First-principles data

L10 FePt in P4/mmm, no. 123, ε<sub>biax</sub> = -1.5% in the (110) plane; DFT (PBEsol) (remark: not the ground state); net magnetic moment 0.00 μB/atom; vs experiment: unstrained FePt (P4/mmm): net moment 1.7 μB/atom